Computed values

HSE03 gives the (111) surface of C (space group Fd-3m) (4.1 Å film, hydrogen-capped) a calculated energy gap of 3.68 eV. Experimentally, bulk C (diamond, Fd-3m) has a band gap of 5.47 eV. SevenNet-l3i5 (machine-learned potential) gives neutral hydrogen at an interstitial site ($\mathrm{H_{i}}$) in NiAs-type nickel bismuthide (32-atom cell, Ni-rich) a formation energy of 0.28 eV.